First-principles data

Within PET-OMat-S (machine-learned potential), ZnHgSeTe in R3m is found to have a lowest zone-centre optic mode frequency (negative when imaginary) of 30.53 1/cm. Within PET-OMat-S (machine-learned potential), Co4FeDy in #187 is found to have a lowest zone-centre optic mode frequency (negative when imaginary) of 77.41 1/cm. Within PET-MAD-S 1.6 (machine-learned potential), Mg2TlRbF6 in #123 is found to have a lowest zone-centre optic mode frequency (negative when imaginary) of 65.91 1/cm. Within MACE-MPA-0 (machine-learned potential), Pb3Sn2Ge5 in #119 is found to have a bulk modulus K of 35 GPa. Within DFT-PBEsol, ZrIr4Ag in F-43m is found to have a density of states within about 0.2 eV of the Fermi energy of 1.087 states/eV per atom. In experiments on HgO (Pnma), the band gap is 2.15 eV (300 K). Within DFT-r2SCAN, hexagonal HgO is found to have a calculated VBM–CBM gap of 1.64 eV. ordered Hf0.75Zr0.25O2 in #65 (pressure: 5 GPa) was studied in DFT-r2SCAN, where its volume equals 10.5 Å^3/atom. Experimentally, GeO2 (phase not stated) has a formation enthalpy of -138.7 kcal/mol (crystalline). alpha-cristobalite GeO2 in #92 was studied in PW91, where its formation enthalpy equals -1.59 eV atom⁻¹. Ge2Si in #139 was studied in r2SCAN+rVV10, where its density of states within about 0.2 eV of the Fermi energy equals 0.388 states/eV per atom, its Fermi-surface average of vF equals 12.01 10⁵ m/s and its relative total energy (P3m1 phase taken as zero) equals 574.5 meV atom⁻¹. Si2N2O in #36 (+1% uniaxial strain parallel to [010]) was studied in DFT-PBE, where its calculated VBM–CBM gap equals 4.89 eV. SnSrO3 in #221 (lattice parameters set to BaSnO3 values) was studied in DFT-PBE, where its bulk modulus K equals 107 GPa. Within DFT-PBEsol, CoIrRuW in #47 (-1.5% uniaxial strain parallel to [100]) is found to have a calculated VBM–CBM gap of 0.00 eV. Within EAM (force field), Pt2Co2Fe in #139 (remark: doubtful: it relaxed to a cell whose proportions differ from the given one's by over 8%) is found to have a volume of 12.3 Å^3/atom. Ta2NbC3 in #164 was studied in DFT-PBE, where its formation enthalpy equals -0.65 eV atom⁻¹. Within PBE+rVV10L, ordered TiS1.5Se0.5 in #156 (lattice parameters set to Mo2S3Se values) is found to have a density of states within about 0.2 eV of the Fermi energy of 0.376 states/eV per atom. Ga2B4N3P3 in P3m1 (on the lattice of Al2B4N3P3) was studied in DFT (LDA) (remark: doubtful: a control may not isolate what it is meant to, or may not be quite as described), where its density of states within about 0.4 eV of the Fermi energy equals 0.203 states/eV per atom. Within DFT-PBE, TiZrN2O in #9 (-1% biaxial strain parallel to (001)) is found to have an a of 8.998 Å, a unit-cell edge length b of 5.361 Å, a c-axis length of 5.776 Å, a ρ of 5.210 g/cc, a mean NN distance of 1.955 Å and a minimum first-shell coordination distance d_min of O of 1.990 Å. Sn2GePb in #160 was studied in PET-MAD-S 1.6 (machine-learned potential), where its c44 equals 15.22 GPa, its Poisson's ratio νH in the Hill approximation equals 0.311, its polycrystalline P-wave velocity equals 3.233 km/s, its polycrystalline transverse sound velocity equals 1.693 km/s and its Debye temperature from elastic wave velocities equals 174.1 K. Within DFT-PBEsol, ordered CuIn0.5Al0.5O2 in #12 (-0.5% biaxial strain parallel to (010)) (remark: doubtful) is found to have a harmonic average of the effective mass of holes over crystal directions of 2.886 m_e. Within DFT-PBEsol, VGaC2 in #8 (+4.5% biaxial strain parallel to (001)) is found to have a d_max from Ga to its first coordination shell of 2.115 Å and a strain perpendicular to the (001) plane of -4.268 %. Within DFT-PBE, Ge2SbAuTe5 in P3m1 is found to have an a of 4.250 Å, a c-axis length of 16.16 Å, a ρ of 7.239 g/cc, a mean NN distance of 2.949 Å, a minimum first-shell coordination distance d_min of Au of 2.813 Å and a d_max from Au to its first coordination shell of 2.983 Å. Within DFT-PBEsol, ordered Sn0.125Si0.875 in #8 (lattice parameters set to GeSi7 values) is found to have a mean NN distance of 2.325 Å and a mean distance d_avg of the 4 nearest atoms from the Sn site of 2.496 Å. Within SCAN, AgKCl2 in #164 is found to have a harmonic average of the effective mass of holes over crystal directions of 1.581 m_e. In experiments on HfO2 (Fm-3m), the static permittivity is 22 (single crystal, 298 K, stabilized with 15% yttria). Within DFT-PBEsol, cubic HfO2 in #225 is found to have a static dielectric constant κ of 33.8. Within DFT-PBEsol, CuCsO2 in #63 (+1.5% biaxial strain parallel to (001)) is found to have a lowest zone-centre optic mode frequency (negative when imaginary) of 51.83 1/cm. Within DFT-r2SCAN, AlCu3Ag4 in #25 (+2% biaxial strain parallel to (100)) is found to have a density of states within about 0.2 eV of the Fermi energy of 0.290 states/eV per atom, an energy difference ΔE with respect to the unstrained lattice of 5.275 meV atom⁻¹ and a mean in-plane normal stress in the tension-positive convention of 3.132 GPa. In the lab, unstrained PtCs2I6 (Fm-3m) shows a band gap of 1.3 eV (powder, experimental gap). vacancy-ordered double perovskite PtCs2I6 (+1.2% biaxial strain parallel to (001)) was studied in DFT (LDA), where its calculated Eg^dir equals 0.430 eV. ordered Sc0.6In0.4N in #139 was studied in TPSS (remark: doubtful: it includes the strain energy of another functional's geometry), where its formation enthalpy equals -1.07 eV atom⁻¹. Within PET-OMat-S (machine-learned potential), MnBiO3 in #146 (remark: not the ground state) is found to have a lowest zone-centre optic mode frequency (negative when imaginary) of 81.63 1/cm. Within DFT-PBE, CuPdCoFe in #47 is found to have a calculated VBM–CBM gap of 0.00 eV. CaZnO2 in P3m1 (at 0.5 GPa) was studied in HSE06@PBE, where its calculated Eg^dir equals 3.175 eV. ordered In0.5Ga0.5N in #160 was studied in PET-MAD-S 1.6 (machine-learned potential), where its lowest zone-centre optic mode frequency (negative when imaginary) equals 107.1 1/cm.